Calculated properties

| Crystal | Space group | Case | experimental value | Functional | Remark | Result |
|---|---|---|---|---|---|---|
| Mg3S2Se | Immm | - | - | r2SCAN | - | calculated band gap 2.95 eV |
| CGe2O2 | I-4m2, No. 119 | (001) in-plane biaxial strain of -0.5% | - | r2SCAN+D3(BJ) | - | atomic volume 11.7 Å3/atom |
| Al2As3Ga | P3m1, No. 156 | - | - | PBEsol | doubtful | average high-frequency dielectric constant 10.98; n_∞ (orientational average) 3.313 |
| Nb5P6 | P63/mcm | -1.5% biaxial strain in the (0001) plane | - | PBEsol | - | atomic volume 16.1 Å3/atom |
| InAlO3 | P63/mmc | +0.75% biaxial strain in the (0001) plane | - | HSE06@PBE | - | calculated smallest direct gap 4.282 eV |
| Ag2Cu7NiPt2 | Pmm2, No. 25 | (001) in-plane biaxial strain of -1% | - | r2SCAN | - | density of states N(E) averaged over approximately E_F ± 0.4 eV 0.426 states/eV per atom |
| Ru2TaTi | P4/mmm, No. 123 | - | - | MS2 | - | atomic volume 14.8 Å3/atom |
| AsBiNa6 | P-6m2, No. 187 | - | - | SevenNet-0 (machine-learned potential) | - | lowest q = 0 optical phonon frequency ν_opt (minus sign if imaginary) 39.95 cm-1 |
| ordered In0.5Ga0.5AlO3 | R3, No. 146 | - | - | WC | - | calculated band gap 2.81 eV |
| cubic AgF3Mg | - | - | - | TASK | - | calculated band gap 4.12 eV |
| lithium bismuthate | R-3c, No. 167 | under an applied pressure of 2.5 GPa | - | r2SCAN | - | volume strain ε_V -1.950 % |
| honeycomb sodium iridate | - | (001) plane strained biaxially by -4.5%, remaining dimensions unchanged | - | SevenNet-0 (machine-learned potential) | - | energy relative to the unstrained structure 35.20 meV per atom; average in-plane stress (tensile positive) -11.51 GPa |
| MgSiAs2 | R-3m | +2% biaxial strain in the (0001) plane | unstrained MgSiAs2 (I-42d): band gap = 1.83 eV | rSCAN | - | calculated band gap 0.00 eV |
| ScCdInO4 | R3m | +2.4% biaxial strain in the (0001) plane, other dimensions held | - | PBEsol | - | energy relative to the unstrained structure 15.34 meV per atom; average in-plane stress (tensile positive) 7.420 GPa |
| ZnMnTe2 | Pmmm | - | - | TPSS | - | magnetic moment 0.00 Bohr magnetons per atom |
| Ni3Pb2Pt3 | P-4m2, No. 115 | - | - | PET-OMat-S (machine-learned potential) | without LO-TO splitting | maximum zone-center phonon frequency (no LO-TO splitting) 177 cm-1 |
| AlMn2W | Fm-3m, No. 225 | - | - | r2SCAN | - | magnetic moment 1.14 Bohr magnetons per atom |
| Se5TaV | I4mm, No. 107 | under an applied pressure of 3 GPa | - | PW91 | - | magnetic moment 0.06 Bohr magnetons per atom |
| CoRuSi6V | I4mm, No. 107 | - | - | MACE-MPA-0 (machine-learned potential) | - | enthalpy of formation -0.27 eV/atom |
| MgZn5O6 | Cm | - | - | MACE-MPA-0 (machine-learned potential) | - | atomic volume 12.4 Å3/atom |
| ordered ScIn0.5Ga0.5O3 | R3, No. 146 | - | - | AM05 | doubtful | directional harmonic mean hole mass ⟨1/m_h*⟩⁻¹ 1.455 m_e |
| GaLiSSe | P3m1, No. 156 | (0001) in-plane biaxial strain of -2% | - | PBE+D3(BJ) | - | atomic volume 20.2 Å3/atom |
| N3NbTa2 | P-6, No. 174 | (10-10) in-plane biaxial strain of -2% | - | PET-MAD-S 1.6 (machine-learned potential) | - | atomic volume 11.2 Å3/atom |
| ordered WReSe3.5Te0.5 | P3m1, No. 156 | - | - | PBE+D3(BJ) | - | magnetic moment 0.07 Bohr magnetons per atom |